First-principles data

- RbCrS$_{2}$ in R3m, rhombohedral, +2% equibiaxial strain in (10$\bar{1}$0), other strain components zero: PBEsol0 magnetic moment 0.8 μB/atom
- rock-salt TiC in Fm-3m, +1.5% uniaxial strain along [001]: DFT-HSE06 mean atomic volume 10 Å³/atom; vs expt.: unstrained TiC (Fm-3m): volume = 10.13 Å³/atom (diffraction)
- Mg4ZnCd3Hg4 in P-43m: PET-OMAD-S (machine-learned potential) elastic constant C$_{11}$ 44.44 GPa, elastic constant C$_{12}$ 45.55 GPa, elastic constant C$_{44}$ 1.09 GPa
- SnIrF$_{6}$ in R$\bar{3}$, rhombohedral: vdW-DF-cx DOS within ~0.2 eV of E$_{F}$ 0.719 states/eV per atom
- CaCu4Zn2 in I4/mmm: DFT-HSE06 DOS within ~0.2 eV of E$_{F}$ 0.251 states/eV per atom
- MoSnS4 in I-4: DFT-r2SCAN mean atomic volume 29 Å³/atom
- TiAs$_{2}$O$_{6}$Cl$_{2}$ in P$\bar{3}$, trigonal: HSE06+D3 highest Γ-point phonon frequency of the simulation cell 986.7 cm⁻¹
- PdIn2 in I4/mcm, +0.8% biaxial strain in the (100) plane: DFT-PBEsol lowest zone-centre optic mode frequency (negative when imaginary) 76.48 cm⁻¹
- Sr2LaNbO6 in R-3: DFT-r2SCAN lowest zone-centre optic mode frequency (negative when imaginary) 64.31 cm⁻¹, average ε$_{∞}$ 4.280, static refractive index n(0) averaged over directions 2.069, double refraction (n$_{e}$ − n$_{o}$) -0.018
- SnSe2O6 in P21/c, -1.2% biaxial strain in the (100) plane: DFT-PBEsol lowest zone-centre optic mode frequency (negative when imaginary) 29.45 cm⁻¹
- CaCdZn$_{2}$S$_{4}$ in Amm2, orthorhombic, +0.75% axial strain in the [100] direction: DFT-PBEsol (remark: without LO-TO splitting) ω$_{max}$(Γ) 320 cm⁻¹
- Mg$_{3}$Hf$_{3}$NiPd$_{5}$ in Cmm2, orthorhombic, under 8 GPa: DFT-r2SCAN lowest zone-centre optic mode frequency (negative when imaginary) 65.71 cm⁻¹
- HfRuC in P$\bar{6}$2m, hexagonal: DFT-PBEsol K$_{0}$ 278 GPa
- PtS2 in P63mc: r2SCAN+D3(BJ) mean atomic volume 19 Å³/atom; vs expt.: PtS2 (P-3m1): volume = 18.26 Å³/atom (diffraction)
- CdZn$_{4}$Se$_{4}$Te in R3m, rhombohedral: Stillinger-Weber (force field) lowest zone-centre optic mode frequency (negative when imaginary) 36.94 cm⁻¹
- tetragonal perovskite BaTiO$_{3}$, -0.8% isotropic strain within the (110) plane: DFT (LDA) computed lowest direct band-gap energy E$_{dir}$ 2.167 eV; vs expt.: unstrained BaTiO3 (P4mm): smallest direct gap = 3.05 eV (298 K, optical absorption)
- B1 MgO: DFT-r2SCAN mean atomic volume 9 Å³/atom; vs expt.: volume = 9.33 Å³/atom (298 K, diffraction)
- SnS$_{2}$ in P2$_{1}$, monoclinic: DFT-PBEsol mean atomic volume 28 Å³/atom
- Mn$_{3}$HgTe$_{4}$ in P1, triclinic, -3% axial strain in the [010] direction: DFT-r2SCAN computed band-gap energy 1.5 eV
- BaGe2Te3 in P-3m1: DFT-r2SCAN formation enthalpy -0.6 eV/atom
- Pt2SSe in P-4m2, -2% uniaxial strain along [110]: DFT-HSE06 mean ε$_{trans}$ 0.836 %
- Mg3BN3 in P4/mmm: DFT-r2SCAN lowest zone-centre optic mode frequency (negative when imaginary) 153.4 cm⁻¹
- Sc$_{3}$Cu$_{2}$Zn in P4/mmm, tetragonal: DFT-HSE06 computed band-gap energy 0.0 eV
- Zn2GeSiN4 in I-42m, -3% uniaxial strain along [001]: GW (G₀W₀@r2SCAN) computed lowest direct band-gap energy E$_{dir}$ 3.461 eV